Mg2Sr3P4 (space group C2/m), +2% biaxial strain in the (100) plane, other dimensions held
functional: r²SCAN0
remark: doubtful
theoretical minimum direct band gap: 1.427 eV

TaMnNi6 (space group P4/mmm)
functional: HSE06
remark: doubtful: it includes the strain energy of another functional's geometry
E_f: -0.22 eV/atom

C2N4O4Te3 (space group C2/c), +3% uniaxial strain along [100]
functional: HSE06+D3
theoretical minimum direct band gap: 1.310 eV

Mg3Ni (space group Pm-3m)
functional: PET-OMat-S (machine-learned potential)
V/N: 17.6 Å^3/atom

Na3SbO4 (space group P-43n)
functional: r²SCAN
V/N: 14.9 Å^3/atom
expt.: Na3SbO4 (P2/c): volume 12.21 Å³/atom (diffraction)

Y2Ag2MgGa2 (space group P1), P1 order
functional: HSE06
density of states within about 0.4 eV of the Fermi energy: 0.471 states/eV per atom

stannite Cu2CdSnS4 (space group I-42m)
functional: PET-OMat-S (machine-learned potential)
V/N: 21.7 Å^3/atom

SbNbO4 (space group C2/c)
functional: LDA
remark: doubtful: it includes the strain energy of another functional's geometry
E_f: -2.42 eV/atom